As measured, ZnSnAs2 (I-42d) has a volume of 25.04 Å³/atom (diffraction).
Q: What does hybrid DFT (HSE06) give for chalcopyrite ZnSnAs₂?
A: The mean atomic volume is 26 Å³/atom.

As measured, Tl3VS4 (I-43m) has a = 7.497 Å (cubic).
Q: What does revPBE give for Tl₃VS₄ [I4̄3m]?
A: The lattice parameter a is 7.844 Å.

When USi2 (I41/amd) is measured, the formation enthalpy is -131 kJ/mol (direct-reaction calorimetry).
Q: What does SCAN give for alpha-USi₂?
A: The enthalpy of formation is -0.2 eV/atom.

Task: estimate the vdW-DF2 result for EuB6 [Pm-3m].
Answer: enthalpy of formation -0.5 eV/atom

In experiments on GdB6 (Pm-3m), the bulk modulus is 190 GPa (single crystal, 298 K, X-ray compression).
Q: What does HSE06+D3 give for GdB6 [Pm-3m]?
A: The bulk modulus B_0 is 190 GPa.

In experiments on LaAg (Pm-3m), the C44 is 20.9 GPa (270 K, elastic constant measurement).
Task: estimate the DFT (PBEsol) result for CsCl-type LaAg.
Answer: C33 68.0 GPa, C44 23.9 GPa and C66 23.9 GPa

Q: What does CAM-B3LYP give for rhombohedral perovskite CsGeCl₃ (on the r2SCAN+rVV10 structure)?
A: The calculated E_g is 5.1 eV.

Task: estimate the BLYP result for ZnB₁₂O₁₄(OH)₁₀ [P2₁/c].
Answer: lattice parameter a 11.894 Å, lattice parameter b 8.754 Å, lattice parameter c 8.890 Å and lattice angle β 101.82 °

In experiments on CdSiAs2 (I-42d), the band gap is 1.6 eV.
Q: What does G0W0 and the Wannier-Mott model, for the lowest exciton, which may be dark or indirect give for chalcopyrite CdSiAs2 [I-42d] (on the r2SCAN structure) (remark: with the binding by the Wannier–Mott model)?
A: The calculated opt. band gap is 1.48 eV.

Task: estimate the RPBE result for La₄FeSb₂S₁₀ [Pbcm].
Answer: net spin moment 0.2 μB per atom

Experiment gives Na2Mg(CO3)2 (R-3) a bulk modulus of 71.1 GPa (single crystal, synchrotron single-crystal XRD in a diamond-anvil cell to 13.7 GPa).
Q: What does optB86b-vdW, Reuss's bound, as under hydrostatic pressure give for eitelite Na₂Mg(CO₃)₂?
A: The bulk modulus B_0 is 70 GPa.

When K2Au2SnS4 (P-1) is measured, the volume is 26.85 Å³/atom (diffraction).
Task: estimate the r2SCANh result for K₂Au₂SnS₄ [P1̄].
Answer: mean atomic volume 28 Å³/atom

Experiment gives FeSO4·H2O (C2/c) a formation enthalpy of -1243 kJ/mol for FeH2SO5 (298.15 K, compiled experimental value).
Q: What does MS2 give for szomolnokite (FeSO4·H2O) [C2/c]?
A: The enthalpy of formation is -1.2 eV/atom.

As measured, MnPS3 (C2/m) has an optical gap of 2.94 eV (with localised transitions between d levels at lower energies, at 5 K).
Task: estimate the HSEsol result for MnPS₃ [C2/m].
Answer: calculated E_g 3.0 eV

As measured, GaCl3 (C2/m) has a volume of 29.31 Å³/atom (diffraction).
Task: estimate the BLYP result for GaCl₃ [C2/m] (remark: it relaxed far from the starting structure).
Answer: mean atomic volume 131 Å³/atom

Q: What does B3LYP give for NiNb₂O₆ [Pbcn]?
A: The site-resolved spin magnetic moment of Ni is 1.70 Bohr magnetons.

Q: What does DFT (r2SCAN) give for CaGa₂O₄ [Pna2₁]?
A: The enthalpy of formation is -2.5 eV/atom.

Task: estimate the PET-OMat, harmonic, on a structure that the potential relaxed and DFT didn't result for K₃YF₆ [P2₁/c] (remark: without LO-TO splitting).
Answer: highest optical phonon frequency at Γ 445 cm⁻¹

Q: What does revPBE give for KZn₄(BO₃)₃ [P2/c]?
A: The lattice parameter a is 7.105 Å, the lattice parameter b is 5.081 Å, the lattice parameter c is 12.998 Å and the lattice angle β is 94.61 °.

Measurements on TmPt3 (Pm-3m) find a formation enthalpy of -364.4 kJ/mol, or -0.9442 eV/atom (powder, direct synthesis calorimetry).
Task: estimate the RPBE result for AuCu3-type TmPt₃.
Answer: enthalpy of formation -1.0 eV/atom

Experiment gives PbO2 (P42/mnm) a cohesive energy of 970.7 kJ/mol (298 K).
Task: estimate the DFT (r2SCAN) result for β-PbO₂.
Answer: cohesive energy per atom 3.76 eV/atom

Task: estimate the DFT (PBEsol) result for spinel CdCr2O4 [Fd-3m].
Answer: highest Γ phonon frequency (with NAC) 663 cm⁻¹

Task: estimate the G₀W₀@r2SCAN result for KY(TeO₃)₂ [Pnma] (on the r2SCAN structure).
Answer: calculated E_g (direct) 5.29 eV

Q: What does r2SCAN-L give for CuF [F-43m]?
A: The lattice parameter a is 4.792 Å.